{"formula": "AgLiO", "sg": "P4/mmm, tetragonal", "xc": "PBEsol", "density of states within about 0.2 eV of the Fermi level [states/eV per atom]": 0.121, "shear modulus (Hill average) [GPa]": 37.72, "Young's modulus (Hill average) [GPa]": 98.79, "elastic constant C11 [GPa]": 152.8, "elastic constant C12 [GPa]": 12.92, "elastic constant C13 [GPa]": 39.30}
{"formula": "TiO", "sg": "P-62m, hexagonal", "xc": "PBEsol", "remark": "doubtful", "density of states within about 0.2 eV of the Fermi level [states/eV per atom]": 0.138}
{"formula": "ordered Hf0.25Zr0.25Ti0.5Si2", "sg": "Cm, monoclinic", "case": "(001)-plane biaxial strain: +1%, cell clamped out of plane", "xc": "PBE", "density of states within about 0.4 eV of the Fermi level [states/eV per atom]": 0.293, "energy relative to the unstrained cell [meV/atom]": 3.270, "mean in-plane stress, positive in tension [GPa]": 3.426}
{"formula": "CaCo2P2", "sg": "I4/mmm", "xc": "PBE", "density of states within about 0.2 eV of the Fermi level [states/eV per atom]": 0.537, "spin polarisation near the Fermi level [%]": 27.64, "largest spin moment on one atom [μB]": 0.570, "Drude plasma energy (mean over directions) [eV]": 3.975, "Drude plasma energy (in the basal plane) [eV]": 3.705, "Drude plasma energy (along c) [eV]": 4.466, "expt.": "ordered moment 0.35 μB (single crystal, for Co, 4.2 K, zero-field 59Co NMR)"}
{"formula": "Mn2SiB", "sg": "Pmn21, orthorhombic", "xc": "MACE-MPA-0 (machine-learned potential)", "remark": "without LO-TO splitting", "top optical phonon [cm-1]": 567}
{"formula": "ordered Sc0.25Ga0.25Al0.5N", "sg": "P3m1, trigonal", "case": "(0001) biaxial strain, ε = -1.5%", "xc": "PBEsol", "lattice constant a [Å]": 3.167, "lattice constant c [Å]": 10.48, "density [g/cm³]": 4.098, "mean distance to the nearest neighbour [Å]": 1.926, "shortest distance from Sc to its first shell of neighbours [Å]": 1.998, "longest distance from Sc to its first shell of neighbours [Å]": 2.139}
{"formula": "MgPbSe2", "sg": "P3m1, trigonal", "xc": "HSE06@PBE", "calculated smallest direct gap [eV]": 2.002}
{"formula": "ordered LiTa0.5Nb0.5O3", "sg": "R3, rhombohedral", "xc": "PBE", "lattice constant a [Å]": 5.250, "lattice constant c [Å]": 14.45, "density [g/cm³]": 5.541, "mean distance to the nearest neighbour [Å]": 1.960, "shortest distance from Li to its first shell of neighbours [Å]": 2.139, "longest distance from Li to its first shell of neighbours [Å]": 2.337}
{"formula": "ZrTi4N5", "sg": "I4/mmm", "xc": "PET-OMat-S (machine-learned potential)", "energy of formation [eV/atom]": -1.75}
{"formula": "Pb2BiNbO6", "sg": "Amm2, orthorhombic", "xc": "HSE06@PBE", "remark": "doubtful: the k-points may have missed a band edge, or a crossing of bands", "calculated band gap [eV]": 2.81}
{"formula": "Cu3Zn2S5", "sg": "I4/mmm, tetragonal", "xc": "SevenNet-l3i5 (machine-learned potential)", "bulk modulus [GPa]": 92}
{"formula": "ordered InTe0.5S0.5", "sg": "R-3m, rhombohedral", "xc": "PET-MAD-S 1.6 (machine-learned potential)", "remark": "without LO-TO splitting", "top optical phonon [cm-1]": 134}